DFT results

Crystal  Space group  Method  Result  expt.
silver gallium selenide (AgGa2Se4)  I-4, #82  hybrid DFT (HSE06)  magnitude of the largest Ag magnetic moment within atomic spheres 0.14 μ_B; magnitude of the largest Se magnetic moment within atomic spheres 0.13 μ_B  -
In2PaBr4Cl2  C2/m  r2SCAN+rVV10 shifted to the HSE06 gap  refractive index at 589 nm for light polarized along c 1.99; nb(589 nm) 2.01; RI (589 nm, ⊥ bc plane) 2.03  -
cesium copper zirconium sulfide (CsCuZrS3)  Cmcm, #63  r2SCAN shifted to the HSE06 gap  long-wavelength limit of the optical refractive index n∞ 2.58; optical dielectric constant 6.66; refractive index n (λ = 589 nm) 2.93; birefringence Δn at long wavelengths 0.412; refractive-index anisotropy at 589 nm 0.695; direct optical absorption onset E_onset at 1 μm⁻¹ 1.55 eV  -
RbCrP2S7  C2, #5  DFT (r2SCAN)  maximum spin moment within an atomic sphere 2.73 μ_B  -
potassium plutonium chloride (K2PuCl6)  P-1, #2  r2SCAN+rVV10  V/N 29.2 Å3/atom  K2PuCl6 (C2/m): volume = 31.14 Å³/atom (diffraction)
Zr-Ag-Zn compound Zr4AgZn  P4/mmm, #123  DFT (r2SCAN)  interband ε2 at 3 eV 15; interband ε2 at 5 eV 6.7  -
K5Pa3Se8  R-3m  r2SCAN+rVV10  hull distance 44 meV/atom; cohesive energy per atom 4.53 eV/atom; mass per unit volume 5.15 g/cm³; formation energy with SOC -1.594 eV/atom  -
bismuth scandium sulfide (BiScS3)  P2_1/m, #11  r2SCAN+rVV10  bulk modulus divided by modulus of rigidity 2.14; P-wave velocity VP 3.25 km s⁻¹; vt 1.74 km s⁻¹; average sound velocity 1.95 km s⁻¹; θD 198 K; glass limit of κ_lat 0.44 W m-1 K-1  -